compound & measured & functional & result \\
\hline
paraelectric SbSI & band gap 1.9 eV (powder, room-temperature diffuse reflectance) & r2SCAN+D3(BJ) & calculated widest gap in the density of states around E$_F$ 1.899 eV; calculated energy gap between occupied and unoccupied states 1.899 eV \\
ferroelectric LiTaO$_3$ & formation enthalpy -1419.2 kJ/mol (hexagonal, 298 K) & DFT-r2SCAN & formation enthalpy -2.9 eV per atom \\